Task: estimate the DFT-PBE result for GaP in R$\bar{3}$m, #166 ((0001) plane strained biaxially by +2.4%).
Answer: calculated smallest direct gap 0.800 eV
When unstrained GaP (F-43m) is measured, the smallest direct gap is 2.78 eV (298 K, at zone centre).

Task: estimate the DFT-PBE result for YAlO3 in R-3c.
Answer: calculated smallest direct gap 5.083 eV

Task: estimate the HSE06@PBE result for Be$_2$Zn$_2$STe$_3$ in Cm, #8 (ε$_{biax}$ = +3% in the (001) plane, all other strains zero).
Answer: calculated smallest direct gap 1.998 eV

Task: estimate the DFT-HSE06 result for HgZnSe$_2$ in P6$_3$mc, #186.
Answer: calculated smallest direct gap 0.471 eV

Task: estimate the GW (G₀W₀@PBE) result for Al$_2$SeS in P$\bar{6}$m2, #187 (using the Ga$_2$SeS cell parameters).
Answer: calculated smallest direct gap 3.210 eV

Q: What does HSE06@PBE give for Rb$_2$FBr in P4/mbm, #127 (external pressure of 4 GPa)?
A: The calculated smallest direct gap is 5.417 eV.

Task: estimate the LAK result for LaLuY$_2$O$_6$ in Pm, #6 (-3% strain along [010], no Poisson relaxation).
Answer: calculated smallest direct gap 4.568 eV

Task: estimate the DFT-PBE result for rutile MnF$_2$.
Answer: calculated smallest direct gap 2.400 eV
Experiment gives it a band gap of 9.0 eV (rutile).

Task: estimate the GFN1-xTB (tight binding) result for Si$_2$CN$_4$ in Aea2, #41 ((001) plane strained biaxially by -2%).
Answer: calculated smallest direct gap 4.118 eV

Q: What does DFT-HSE06 give for Cs6CuAgO2 in P-6m2 (-1% biaxial strain in the (0001) plane) (remark: doubtful: the differences between the cells may be largely numerical noise or rounding)?
A: The calculated smallest direct gap is 2.316 eV.

Task: estimate the revPBE+D3 result for Al$_4$PSb$_3$ in Pmm2, #25 (ε$_{biax}$ = +2% in the (001) plane, all other strains zero).
Answer: calculated smallest direct gap 0.737 eV

Task: estimate the PBEsol0 result for CaCd$_2$P$_2$ in P$\bar{3}$m1, #164.
Answer: calculated smallest direct gap 2.259 eV
Experiment gives CaCd2P2 (P-3m1) a band gap of 1.58 eV (powder, photoluminescence).

Q: What does DFT-PBEsol give for InGaZnO4 in R3m (-1.5% uniaxial strain along [11-20])?
A: The calculated smallest direct gap is 1.118 eV.
In the lab, unstrained InGaZnO4 (R-3m) shows a band gap of 3.5 eV (single crystal).

Task: estimate the GW (G₀W₀@PBE) result for ScGa$_2$AlO$_6$ in R3, #146.
Answer: calculated smallest direct gap 5.715 eV

Task: estimate the HSE06@PBE result for SrPbZr$_2$S$_6$ in Pmm2, #25.
Answer: calculated smallest direct gap 1.859 eV

Task: estimate the DFT-HSE06 result for NbN in I41md.
Answer: calculated smallest direct gap 1.174 eV

Task: estimate the HSE06@PBE result for Sr$_2$H$_2$ClBr in P4mm, #99 (external pressure of 8 GPa).
Answer: calculated smallest direct gap 4.439 eV

Task: estimate the DFT (LDA) result for InTe in R3m, #160.
Answer: calculated smallest direct gap 0.171 eV
When InTe (I4/mcm) is measured, the band gap is 0.22 eV (polycrystal, optical absorption).

Task: estimate the DFT-HSE06 result for hexagonal diamond Si in P6$_3$/mmc, #194 ((0001) plane strained biaxially by +3.6%) (remark: doubtful: the step to a band edge, which was taken from another method's bands, may not hold here).
Answer: calculated smallest direct gap 1.022 eV
In experiments on unstrained Si (phase not stated), the smallest direct gap is 3.4 eV (4.2 K, at the Γ point).

Q: What does DFT-PBE give for a 2D sheet of GeSe (uniaxial strain of +2.4% parallel to the shortest primitive vector) (remark: doubtful: the k-points may have missed a band edge, or a crossing of bands)?
A: The calculated smallest direct gap is 0.980 eV.

Q: What does optB88-vdW give for Cd2ZnS3 in I-4m2?
A: The calculated smallest direct gap is 1.132 eV.

Q: What does GW (G₀W₀@PBE) give for antifluorite K$_2$O ([111] axis strained uniaxially by +1.6%)?
A: The calculated smallest direct gap is 3.745 eV.

Task: estimate the DFT-HSE06 result for a 2D sheet of InSe (uniaxial strain of +1% parallel to the shortest primitive vector).
Answer: calculated smallest direct gap 2.815 eV

Q: What does SCAN give for GaAl$_2$BAs$_4$ in Cm, #8?
A: The calculated smallest direct gap is 0.828 eV.